Computed values

Task: estimate the SevenNet-0+D3(BJ) (machine-learned potential) result for Li5HCl4 in I4/mmm (-1% uniaxial strain along [110]).
Answer: strain energy per atom 0.300 meV atom⁻¹ and uniaxial stress σ (positive in tension) -0.659 GPa

When K2O (Fm-3m) is measured, the volume is 22.22 Å³/atom (diffraction).
Task: estimate the SevenNet-0 (machine-learned potential) result for antifluorite dipotassium monoxide.
Answer: volume per atom 22.6 A^3/atom

Q: What does HSE06 give for Ag$_2$CdSiSe$_3$Te in No. 8 (P = 1.5 GPa)?
A: The a is 8.430 angstrom, the lattice parameter b is 8.258 angstrom, the lattice parameter c is 7.341 angstrom, the density is 5.654 g/cc, the average nearest-neighbor distance is 2.440 angstrom and the d$_{min}$(Te–first shell) is 2.502 angstrom.

Q: What does PET-OMat-S (machine-learned potential) give for Cr$_3$Ru in No. 223 (using the Cr$_3$Co cell parameters)?
A: The arithmetic mean of the Voigt and Reuss shear moduli is 111.7 GPa, the Hill Young's modulus E$_H$ is 304.6 GPa, the elastic stiffness coefficient c$_{11}$ is 579.6 GPa, the elastic stiffness coefficient c$_{12}$ is 269.2 GPa, the elastic stiffness coefficient c$_{44}$ is 89.40 GPa and the ν$_{VRH}$ is 0.364.